Simulation summary

Al4P3As (space group R3m)
functional: DFT (r2SCAN)
unit-cell edge length a: 3.905 Å
c-axis lattice parameter: 38.27 Å
ρ$_{calc}$: 2.719 g/cc
average nearest-neighbor distance ⟨d$_{NN}$⟩: 2.378 Å

strontium gallium tin hydride (SrGaSnH) (space group #156), on the lattice of SrGaGeH
functional: DFT-PBEsol
avg. NN distance at the Sn site (3 neighbors): 2.543 Å

ZnGeN$_{2}$ (zinc germanium dinitride) (space group #166)
functional: DFT (LDA)
bulk elastic modulus: 231 GPa

zinc blende cadmium(II) telluride (space group #216)
functional: DFT-PBEsol
elastic stiffness constant C$_{44}$: 19.66 GPa
ν (Hill average): 0.348
polycrystalline longitudinal sound velocity: 3.213 km s⁻¹
speed of sound (shear waves, polycrystal): 1.552 km s⁻¹
θ$_{D}$ from the mean sound velocity: 160.0 K
expt.: C44 = 20.2 GPa (300 K), Poisson's ratio = 0.41 (zincblende), longitudinal speed of sound = 3.4 km/s (zincblende, 300 K), transverse speed of sound = 1.7 km/s (zincblende, 300 K), Debye temperature = 162 K (cubic, 300 K)

layered α-lithium aluminium oxide, -3% uniaxial strain along [0001]
functional: PET-OMat-S (machine-learned potential)
mean atomic volume: 8.0 Å³ per atom
expt.: unstrained LiAlO2 (P41212): volume = 10.52 Å³/atom (diffraction)

half-Heusler LiCdN (space group F-43m)
functional: PET-OMat-S (machine-learned potential)
lowest Γ-point phonon frequency excluding acoustic modes (imaginary reported as negative): 270.8 cm-1

sodium mercury oxide (Na$_{2}$HgO$_{2}$) (space group #139)
functional: DFT-PBEsol
mean atomic volume: 15.4 Å³ per atom
expt.: volume = 15.49 Å³/atom (diffraction)

NaNCO (space group #160), +1% biaxial strain in the (11-20) plane
functional: DFT (r2SCAN)
out-of-plane strain ε$_{⊥}$ for the (11-20) orientation: -0.891 %

AlSb (aluminium antimonide) (space group #216), +1.5% biaxial strain in the (110) plane
functional: DFT-PBE
mean atomic volume: 30.9 Å³ per atom
expt.: unstrained AlSb (F-43m): volume = 28.86 Å³/atom (diffraction)

tungsten molybdenum carbide (WMoC) (space group #156)
functional: DFT (r2SCAN)
remark: without LO-TO splitting
highest phonon wavenumber at q = 0 (without LO–TO splitting): 613 cm-1

HfSiC2 (space group P3m1)
functional: DFT (LDA)
formation energy: -0.05 eV per atom

In$_{4}$P$_{3}$Bi (space group #215)
functional: DFT-PBEsol
bulk elastic modulus: 56 GPa

half-Heusler ScAuSn (space group #216)
functional: PET-OMat-S (machine-learned potential)
mean atomic volume: 23.0 Å³ per atom
expt.: volume = 22.04 Å³/atom (diffraction)

cooperite (platinous sulfide), -4.5% biaxial strain in the (001) plane
functional: GW (G0W0@PBE)
computed E$_{g}$: 0.59 eV
expt.: unstrained PtS (P42/mmc): optical gap = 1.4 eV (at an unstated temperature, by diffuse reflectance)

Al3Ag (space group P4/mmm), on the lattice of Ru3Ag
functional: DFT-PBEsol
bulk elastic modulus: 169 GPa

delafossite silver indium oxide (space group #166)
functional: PBEsol on HSE06 bands + SOC
electron mobility averaged over all directions at 300 K: 335.8 cm² V⁻¹ s⁻¹
basal-plane component of the electron mobility tensor at 300 K: 296.6 cm² V⁻¹ s⁻¹
μ$_{e}$,∥c (300 K): 414.2 cm² V⁻¹ s⁻¹
mean μ$_{e}$ in the strained plane at 300 K: 296.6 cm² V⁻¹ s⁻¹
electron drift mobility at 300 K, perpendicular to the strain plane: 414.2 cm² V⁻¹ s⁻¹
μ$_{p}$ at 300 K (isotropic average): 17.26 cm² V⁻¹ s⁻¹
expt.: AgInO2 (delafossite, R-3m): electron mobility = 1.4 cm²/(V s) (film, 3.3e+20 carriers per cm³, 298 K, Hall mobility, Sn-doped, degenerate n-type), electron mobility = 1.4 cm²/(V s) (film, 3.3e+20 carriers per cm³, 298 K, Hall mobility, n-type, Sn doped)